Calculated properties

Q: What does PET-OMAD-S (machine-learned potential) give for Ag2ScNaCl6 [R3]?
A: The cell volume per atom is 23.3 A^3/atom.

Q: What does HISS+SOC give for Cd2HgS2Se [R3m]?
A: The cell volume per atom is 26.2 A^3/atom.

Task: estimate the GGA-PBEsol result for AlBP2 [P3m1] (at 5 GPa).
Answer: cell volume per atom 15.1 A^3/atom

Task: estimate the vdW-DF2 result for AlIn3P3Sb [R3m].
Answer: cell volume per atom 29.3 A^3/atom

Q: What does GGA-PBEsol give for AlZnCu4Zr2 [P-3m1] (on the lattice of Zr2Ni4ZnAl)?
A: The electron-phonon resistivity at 300 K is 32.0 micro-ohm cm.

Q: What does GW (G0W0@r2SCAN) give for YSc2Ga2N5 [R-3m]?
A: The calculated VBM–CBM gap is 1.79 eV.

Task: estimate the HISS result for Sn2Ni2ScLa [P-3m1].
Answer: cell volume per atom 20.7 A^3/atom

Task: estimate the HSE12+SOC result for TiSi (titanium monosilicide) [P4/mmm].
Answer: calculated VBM–CBM gap 0.00 eV
When TiSi (Pnma) is measured, the band gap is 0 eV (metallic, no gap).

Q: What does TASK give for PbIn2I3Cl3 [P1]?
A: The CBM effective mass is 0.98 m_e.

Task: estimate the r²SCAN result for Al5Nb3As [C2].
Answer: E_f -0.35 eV atom⁻¹

Task: estimate the GGA-PBEsol result for B2 CoTi [Pm-3m] (+1% biaxial strain in the (110) plane).
Answer: net spin moment 0.40 μB per atom

Q: What does r2SCAN+rVV10 give for PbS [P4/nmm] (remark: without LO-TO splitting)?
A: The highest-frequency Γ mode without LO–TO splitting is 175 cm^-1.
When PbS (Fm-3m) is measured, the highest zone-centre phonon is 65 cm⁻¹ (at 300 K).

Task: estimate the r²SCAN result for CaSrSb [I4/mmm] (at 6 GPa).
Answer: cell parameter a 4.665 angstrom, lattice parameter c 16.71 angstrom, density 4.557 g/cc, average distance from each atom to its closest neighbor 3.217 angstrom, distance from calcium to the closest atom in its first coordination shell 3.207 angstrom and first-shell Ca bond distance (max.) 3.736 angstrom

Task: estimate the r²SCAN result for Heusler InAg2Li.
Answer: density 7.893 g/cc, average distance from each atom to its closest neighbor 2.846 angstrom, cell parameter a 6.573 angstrom and average distance from the Li site to its 8 nearest neighbors 2.846 angstrom
Measurements on it find a = 6.57 Å (290 K, X-ray powder diffraction).

Q: What does LDA give for GaInTe3 [P21/m]?
A: The lowest q = 0 optical phonon frequency ν_opt (minus sign if imaginary) is 28.03 cm^-1.

Task: estimate the r²SCAN result for Ir4PtNb [F-43m] (remark: without LO-TO splitting).
Answer: highest-frequency Γ mode without LO–TO splitting 305 cm^-1

Q: What does r²SCAN give for AlGaInAs3 [P63mc] (remark: doubtful)?
A: The static dielectric constant ε_0 is 12.7.

Task: estimate the MACE-MPA-0 (machine-learned potential) result for PbCuGeAs3 [P1].
Answer: G_Hill 14.47 GPa, Hill Young's modulus E_H 39.61 GPa, maximum zone-centre vibrational frequency of the computational cell 235.5 cm^-1, ΔH_mix relative to CuGe2As3 (Cc) and CuPb2As3 (Cc) 3.158 meV/atom, Voigt-Reuss-Hill Poisson ratio ν_VRH 0.369 and longitudinal acoustic velocity (polycrystalline average) 3.346 km/s

Task: estimate the rSCAN result for Ta2Mo3Ni [R-3m] (remark: doubtful: it includes the strain energy of another functional's geometry).
Answer: E_f 0.01 eV atom⁻¹

Task: estimate the HSE06+BSE result for TlPF6 (thallium hexafluorophosphate) [R-3m] (+1.6% biaxial strain in the (0001) plane, other dimensions held).
Answer: binding energy E_b of the lowest-energy direct exciton 1.614 eV, lowest optically allowed excitonic transition energy 6.084 eV and n at 589 nm including e–h interaction 1.638

Q: What does r²SCAN give for GaAgSSe [I212121] (remark: without LO-TO splitting)?
A: The highest-frequency Γ mode without LO–TO splitting is 343 cm^-1.

Q: What does r²SCAN give for CaInGe [P3m1] (on the lattice of BaInGe)?
A: The D(E) averaged from about 0.2 eV below to about 0.2 eV above E_F is 0.498 states/eV per atom, the average Fermi velocity is 5.142 10⁵ m/s, the ħω_p (directional average) is 3.576 eV, the intraband plasma energy for polarisation parallel to the basal plane is 3.378 eV, the free-carrier plasma energy in the c direction is 3.944 eV and the direction-averaged ρλ is 22.17 10⁻¹⁶ Ω m².

Task: estimate the HISS result for SnCdGeO5 [C2/c].
Answer: calculated VBM–CBM gap 4.71 eV

Q: What does r²SCAN give for Cu4PtTi [F-43m] (+4.5% shear strain between [110] and [001])?
A: The D(E) averaged from about 0.2 eV below to about 0.2 eV above E_F is 0.350 states/eV per atom, the elastic strain energy is 5.382 meV/atom and the shear stress σ_s is 3.230 GPa.

Task: estimate the r²SCAN result for AlBNP [P3m1] (-3% uniaxial strain along [1-100], other dimensions held).
Answer: elastic strain energy 13.46 meV/atom and σ (uniaxial, tension positive) -12.55 GPa

Task: estimate the BLYP+D3(BJ)+SOC result for SbAsN6 [R3].
Answer: lowest q = 0 optical phonon frequency ν_opt (minus sign if imaginary) 119.6 cm^-1

Q: What does MACE-MPA-0 (machine-learned potential) give for SnNiCu [P4/nmm]?
A: The lowest q = 0 optical phonon frequency ν_opt (minus sign if imaginary) is 78.09 cm^-1.

Q: What does MACE-MPA-0 (machine-learned potential) give for MgZn2S3 [R3m]?
A: The cell volume per atom is 21.2 A^3/atom.

Q: What does PET-OMat-S (machine-learned potential) give for AgNaF6 [R-3m] (at 1.5 GPa)?
A: The cell volume per atom is 13.5 A^3/atom.

Task: estimate the LDA result for InRbSe [Cmcm] (remark: without LO-TO splitting).
Answer: highest-frequency Γ mode without LO–TO splitting 192 cm^-1

Q: What does r2SCAN+rVV10 give for TiMn2S6 [P-3m1]?
A: The maximum atom-resolved spin moment is 3.133 μB.

Q: What does r2SCAN+D3(BJ) give for Hf2ZrS2Te3Se [Cm]?
A: The average bond length from Se to its 3 closest atoms is 2.686 angstrom and the average bond length from Te to its 3 closest atoms is 2.894 angstrom.